{"compound": "trigonal Ga2AlP3", "space_group": "P3m1", "method": "PET-OMAD-S (machine-learned potential)", "volume [Å³/atom]": 20.2}
{"compound": "ferroelectric LiTaO3", "space_group": "R3c", "experimental value": "volume 10.57 Å³/atom (293 K, diffraction)", "method": "r2SCAN+rVV10", "volume [Å³/atom]": 10.4}
{"compound": "rhombohedral PbCdS2", "space_group": "R-3m", "method": "PBEsol", "volume [Å³/atom]": 22.4}
{"compound": "tetragonal Ba3TiO5", "space_group": "I4/mcm", "system": "under 4 GPa pressure", "method": "PET-OMAD-S (machine-learned potential)", "volume [Å³/atom]": 16.4}